DFT results

[M11-L] NbPtSe3Te (P3m1): calculated Eg = 0.00 eV
[DFT-LDA] vanadium monoantimonide (P6/mmm): calculated Eg = 0.00 eV
[PBEsol+DMFT] CrFePt2 (Pmm2) (remark: not the ground state): calculated Eg = 0.00 eV
[DFT-LDA] WMoRuRh (P4/mmm), (4+4) SL: calculated Eg = 0.00 eV
[HSE12s] IrAl2 (Fm-3m): calculated Eg = 0.00 eV
[hybrid DFT (HSE06)] Sr2Sb2O4BrCl (P-1), (2+2) SL: calculated Eg = 4.42 eV
[vdW-DF3-opt1] Ti3Pt (Pm-3n): calculated Eg = 0.00 eV [lab value: band gap 0 eV (a metal, no gap)]
[hybrid DFT (HSE06)] AgAuIn4 (P-3m1), 2 + 2 superlattice: calculated Eg = 0.00 eV